Rb2Ti2O5 (space group C2/m) | r2SCAN+rVV10 | shear modulus 35 GPa | Young's modulus 90 GPa
mercuric bromide (space group Pa3̄) | r2SCAN+rVV10 | shear modulus 3 GPa | Young's modulus 7 GPa
Ti₃B₄ (space group Immm) | r2SCAN | shear modulus 226.5 GPa | Young's modulus 513 GPa
ruthenium monophosphide (space group Pnma) | r2SCAN | shear modulus 101 GPa | Young's modulus 260 GPa
TbCuGe (space group P6₃/mmc), ISPIN = 1 | r2SCAN | shear modulus 61.9 GPa | Young's modulus 153 GPa
YTaOs4 (space group F-43m) | PBE | shear modulus 80 GPa | Young's modulus 216 GPa
Rb₂HgGePo₄ (space group I4̄2m) | r2SCAN+rVV10 | shear modulus 7.8 GPa | Young's modulus 20.6 GPa
Na2Y3CuGe3 (space group Amm2) | r2SCAN | shear modulus 42.9 GPa | Young's modulus 102 GPa
Ni2Al2Si (space group P-3m1) | PBE | shear modulus 89.7 GPa | Young's modulus 224 GPa
disilicon dinitride oxide (space group Pnma) | r2SCAN | shear modulus 70 GPa | Young's modulus 150 GPa [experiment: Si2ON2 (Cmc21): shear modulus = 100 GPa (ceramic, 99.6% dense), Young's modulus = 216.5 GPa (polycrystal, 100% dense, ultrasonic pulse-echo overlap and resonance)]
beta-RbCuC₂ | r2SCAN+rVV10 | shear modulus 16 GPa | Young's modulus 42 GPa
CsCd₄As₃ (space group R3̄m) | r2SCAN+rVV10 | shear modulus 21.3 GPa | Young's modulus 54.5 GPa
neodymium oxide (space group P3̄m1) | r2SCAN+rVV10 | shear modulus 51 GPa | Young's modulus 136 GPa
Co₉Ga₈Ge₂ (space group R3̄m) | r2SCAN | shear modulus 88 GPa | Young's modulus 227 GPa
Li₂AuBi (space group Cmcm) | r2SCAN | shear modulus 16 GPa | Young's modulus 41 GPa
TaFe₃B₂ (space group P6/mmm), ISPIN = 1 | PBE | shear modulus 149 GPa | Young's modulus 380 GPa
Bi₆Cr₂O₁₅ (space group Ccc2) | r2SCAN+rVV10 | shear modulus 19 GPa | Young's modulus 50 GPa
Sb2O3 (space group C2/m) | r2SCAN+rVV10 | shear modulus 14 GPa | Young's modulus 36 GPa
CsAg₂TaTe₄ (space group P2) | r2SCAN | shear modulus 7 GPa | Young's modulus 18 GPa
HfPdSi (space group Pnma) | r2SCAN | shear modulus 101 GPa | Young's modulus 255 GPa
Mn₃ZnC (space group Pm3̄m) | r2SCAN | shear modulus 92.5 GPa | Young's modulus 221 GPa
Si₂B₂O₇ (space group P3̄1m) | r2SCAN | shear modulus 144 GPa | Young's modulus 361 GPa
YAl₃C₃ (space group P6₃/mmc) | r2SCAN | shear modulus 146 GPa | Young's modulus 340 GPa
marcasite sodium superoxide | r2SCAN+rVV10 | shear modulus 12 GPa | Young's modulus 33 GPa